Calculated properties

Task: estimate the DFT-PBEsol result for Hf6N2O (space group P-31m, No. 162) (in the Ti6N2O lattice).
Answer: electron-phonon resistivity at 300 K 35 micro-ohm cm

Q: What does DFT-PBEsol give for V2InN (space group P63/mmc)?
A: The electron-phonon resistivity at 300 K is 33 micro-ohm cm.

Task: estimate the DFT-PBEsol result for Zn2SrGe2 (space group P-3m1, No. 164).
Answer: electron-phonon resistivity at 300 K 35 micro-ohm cm
Measurements on Zn2SrGe2 (I4/mmm) find a resistivity of 53.6 μΩ cm (single crystal, in the basal plane, 295 K, four-probe).

Task: estimate the DFT-r2SCAN result for Ag4ZrY (space group Cmmm, No. 65).
Answer: electron-phonon resistivity at 300 K 24 micro-ohm cm

Task: estimate the DFT-r2SCAN result for Pd2ScY (space group Fm-3m, No. 225) (in the YScCu2 lattice).
Answer: electron-phonon resistivity at 300 K 11 micro-ohm cm

Q: What does DFT-PBEsol give for Sc2IrCu (space group Fm-3m)?
A: The electron-phonon resistivity at 300 K is 13 micro-ohm cm.

Task: estimate the DFT-r2SCAN result for AlAgSr2 (space group Fm-3m, No. 225) (in the Sr2AgZn lattice).
Answer: electron-phonon resistivity at 300 K 34 micro-ohm cm

Q: What does DFT-r2SCAN give for GaLi3 (space group Fm-3m, No. 225) (remark: doubtful: two programs disagree under PBEsol)?
A: The electron-phonon resistivity at 300 K is 14 micro-ohm cm.